Computed values

| Compound | Space group | System | Functional | Atomic volume [Å³ per atom] | experiment |
|---|---|---|---|---|---|
| NaFeAs | P4/nmm | - | LDA | 16.4 | - |
| face-centered cubic Li | - | - | LDA | 18.7 | volume 21.35 Å³/atom (diffraction) |
| ScTi2B6 | R-3m | - | PBEsol | 8.8 | - |
| cubic KTaO3 | - | -1.5% axial strain in the [001] direction | PET-OMAD-S (machine-learned potential) | 12.5 | unstrained KTaO3 (Pm-3m): volume 12.69 Å³/atom (298 K, diffraction) |
| CaRu2As2 | I4/mmm | - | LDA | 17.3 | - |
| wurtzite GaN | P63mc | +0.75% biaxial strain in the (0001) plane | GFN1-xTB (tight binding) | 13.1 | unstrained GaN (P63mc): volume 11.52 Å³/atom (diffraction) |
| zinc-blende BSb | - | - | WC | 18.2 | - |
| B1 MgS | - | - | LDA | 16.9 | volume 17.61 Å³/atom (diffraction) |
| A15 Nb3Ir | - | - | SCAN | 16.8 | volume 16.92 Å³/atom (diffraction) |
| Ag2CuAl | P3m1 | - | PET-OMat-S (machine-learned potential) | 15.8 | - |
| InAlP2 | P-4m2 | -1.6% axial strain in the [110] direction | PBE | 23.3 | - |
| InAs | - | - | GFN1-xTB (tight binding) | 28.2 | volume 27.79 Å³/atom (diffraction) |
| NiRu | P4/mmm | - | AM05 | 11.8 | - |
| TaAu | Pm-3m | - | EAM (force field) | 18.4 | - |
| Cu2As | P4/nmm | - | PBE | 14.5 | volume 14.21 Å³/atom (diffraction) |
| TlSbTe2 | R-3m | - | LDA | 31.0 | volume 32.93 Å³/atom (diffraction) |
| H-phase Ti2CS | - | under an applied pressure of 10 GPa | r2SCAN | 11.9 | Ti2CS (P63/mmc) at ambient pressure: volume 12.49 Å³/atom (diffraction) |
| cubic Na3Sb | Fm-3m | - | LDA | 24.5 | Na3Sb (P63/mmc): volume 29.48 Å³/atom (diffraction) |
| Sr2ZnN2 | I4/mmm | - | PBE+D4 | 19.2 | volume 19.24 Å³/atom (diffraction) |
| TiP-type ZrAs | P63/mmc | (0001) in-plane biaxial strain of +1% | PBEsol | 20.1 | unstrained ZrAs (P63/mmc): volume 20.16 Å³/atom (diffraction) |
| D022 VAl3 | I4/mmm | +4.5% uniaxial strain along [110] | PBEsol | 14.9 | - |
| W2Al3 | I4/mmm | - | PBEsol | 15.2 | - |
| NbZrN2 | P4/nmm | - | SevenNet-0 (machine-learned potential) | 12.0 | - |
| rock-salt SnSe | - | - | PBEsol | 26.3 | volume 27.27 Å³/atom (diffraction) |